{"formula": "ZrMoO5", "sg": "P21/c", "xc": "r2SCAN+rVV10", "volume [Å³ per atom]": 12.8}
{"formula": "In18As15S4", "sg": "R3", "xc": "r2SCAN+rVV10", "volume [Å³ per atom]": 28.3}
{"formula": "Ca2BN2H", "sg": "Pnma", "experiment": "volume 14.04 Å³/atom (diffraction)", "xc": "r2SCAN meta-GGA", "volume [Å³ per atom]": 13.9}
{"formula": "CaFeScO4", "sg": "Pmc21", "xc": "r2SCAN+U", "volume [Å³ per atom]": 11.2}
{"formula": "CuHfF2", "sg": "I4/mmm", "xc": "r2SCAN meta-GGA", "volume [Å³ per atom]": 15.5}
{"formula": "V3Cr5Ag2", "sg": "P4/nmm", "xc": "r2SCAN meta-GGA", "volume [Å³ per atom]": 13.8}
{"formula": "ScIn4N5", "sg": "Pmc21", "xc": "r2SCAN meta-GGA", "volume [Å³ per atom]": 15.3}
{"formula": "Sr2Cu3Co2N3", "sg": "P4/nmm", "xc": "r2SCAN meta-GGA", "volume [Å³ per atom]": 14.8}
{"formula": "Mo3O5", "sg": "P-3", "xc": "r2SCAN+U", "volume [Å³ per atom]": 11.7}
{"formula": "ilmenite-type MgSnO3", "sg": "R-3", "xc": "r2SCAN meta-GGA", "volume [Å³ per atom]": 11.3}
{"formula": "Ba6Bi2O11", "sg": "P1", "case": "no spin", "xc": "r2SCAN meta-GGA", "volume [Å³ per atom]": 18.6}
{"formula": "BaSr3Ag4Bi4", "sg": "P2/m", "xc": "r2SCAN+rVV10", "volume [Å³ per atom]": 30.4}
{"formula": "Cs48CrAg15Te16", "sg": "I4mm", "xc": "r2SCAN meta-GGA", "volume [Å³ per atom]": 54.0}
{"formula": "SrYCuFeO5", "sg": "P4/nmm", "xc": "r2SCAN+U", "volume [Å³ per atom]": 12.3}
{"formula": "Ni2RhIn", "sg": "F-43m", "xc": "r2SCAN meta-GGA", "volume [Å³ per atom]": 13.7}
{"formula": "Y2MnBBi", "sg": "Cmcm", "xc": "r2SCAN+rVV10", "volume [Å³ per atom]": 22.2}